DFT results

rhombohedral NbSSe in R3m, SL with (m, n) = (2, 2) by HSE12 -> calculated energy gap 0.0 eV
orthorhombic Ca2CdPt2 in Immm by hybrid DFT (HSE06) -> enthalpy of formation -0.9 eV/atom
monoclinic CaIn2Sb4Sr2 in C2/m by MACE-MPA-0 (machine-learned potential) -> enthalpy of formation -0.7 eV/atom
monoclinic GeSiY in P2/c, SL with (m, n) = (2, 2) by DFT (r2SCAN) -> mean atomic volume 20 Å³ per atom
Cs2LaScCd2S6 in C2/m, 1 + 1 superlattice by DFT (LDA) -> orientationally averaged effective hole mass (harmonic average) 0.888 mₑ
tetragonal CaP2Rb2Sr in P-4m2 by BEEF-vdW -> B_0 21 GPa
H2S2Sr, nanosheet, bilayer, one layer rotated by 180°, H directly above H by HSE12s -> calculated min. direct gap 4.777 eV
Cr3Si-type NiV3 by DFT (PBEsol) -> enthalpy of formation -0.2 eV/atom
rhombohedral CdSe2Zn in R3m, SL with (m, n) = (1, 1) by DFT (LDA) -> mean atomic volume 24 Å³ per atom
trigonal Ag2LuTe4Y in P-3m1, SL with (m, n) = (1, 1) by DFT (PBEsol) -> B_0 59 GPa
triclinic HInS in P-1 by RPA@r²SCAN -> enthalpy of formation -0.5 eV/atom
tetragonal CoNiPd4 in P4/nmm by DFT (LDA) -> magnetization M 0.7 μB/atom
orthorhombic GeNb5RuSi in Pmm2, SL with (m, n) = (1, 1) by DFT (PBEsol) -> B_0 210 GPa
post-perovskite MgGeO3 in Cmcm by DFT (PBEsol) -> mean atomic volume 9 Å³ per atom; vs experimental value: MgGeO3 (C2/c): volume 10.88 Å³/atom (293 K, diffraction)
monoclinic Ca2S3Se3Sn4 in P2/m, SL with (m, n) = (1, 1) by hybrid DFT (HSE06) -> enthalpy of formation -1.0 eV/atom
Pb2SeS in P4/mmm, 3 + 3 superlattice by PET-MAD-S 1.6 (machine-learned potential) -> B_0 52 GPa
cubic Cu4RhTi in F-43m by DFT (PBEsol) (remark: doubtful: the average over energy may be far from the value at the Fermi level itself, and can even change the other way) -> N(E) within ~0.4 eV of E_F 0.633 states/eV per atom
orthorhombic AsGa3Sb2 in F222 by WC -> calculated energy gap 0.0 eV
orthorhombic AuFeNiPd3 in Pmma, SL with (m, n) = (2, 2) by DFT (PBEsol) -> N(E) within ~0.4 eV of E_F 0.989 states/eV per atom, near-E_F spin polarization -48.61 %, maximum local spin moment 3.091 μ_B
monoclinic Ag2AlO4Sc in P2/c, SL with (m, n) = (2, 2) by DFT (PBEsol) -> mean atomic volume 12 Å³ per atom
monoclinic AsGa2In2P2Sb in C2, SL with (m, n) = (1, 1) by rSCAN -> conduction-band effective mass 0.05 mₑ
cubic CoInMn2 in F-43m by TASK (remark: not the ground state) -> magnetization M 2.3 μB/atom; vs experimental value: saturation moment per atom 0.475 μB (polycrystal, 5 K, SQUID)
tetragonal AgSTl in P4/nmm by DFT (r2SCAN) -> conduction-band effective mass 0.20 mₑ
orthorhombic CuPdTi4 in Cmmm by DFT (r2SCAN) -> enthalpy of formation -0.3 eV/atom
hexagonal Co5Pd in P-6m2 by DFT (PBEsol) -> density 9.912 g/cm³, ⟨d_NN⟩ 2.434 Å, lattice constant a 2.532 Å, c 12.11 Å, mean separation ⟨d⟩ between palladium and its 12 closest neighbors 2.581 Å
rhombohedral Au8Ba3Pt in R-3m by hybrid DFT (HSE06) -> N(E) within ~0.4 eV of E_F 0.382 states/eV per atom
hexagonal HfTe2 in P63mc by DFT (r2SCAN) -> mean atomic volume 33 Å³ per atom
tetragonal BiTaZr2 in P4/mmm by WC -> calculated energy gap 0.0 eV
2H-NbS2 by rVV10 -> N(E) within ~0.4 eV of E_F 0.731 states/eV per atom
monoclinic Cu5MoRhTa in Cm, SL with (m, n) = (2, 2) by DFT (r2SCAN) -> N(E) within ~0.4 eV of E_F 0.736 states/eV per atom
Hf3Ti3Au2 in Pmmm, 1 + 1 superlattice by PET-OMat-S (machine-learned potential) -> mean atomic volume 19 Å³ per atom
hexagonal Eu2GeSiZn2 in P-6m2, SL with (m, n) = (1, 1) by DFT (r2SCAN) -> mean atomic volume 22 Å³ per atom